Ho6WO12 (R-3): theory against experiment

Volume: calculated: DFT-PBE 13.55 Å³/atom; DFT-r2SCAN 13.22 Å³/atom; DFT-HSE06 13.23 Å³/atom; r²SCAN+rVV10 13.14 Å³/atom | expt.: 13.48 Å³/atom (diffraction)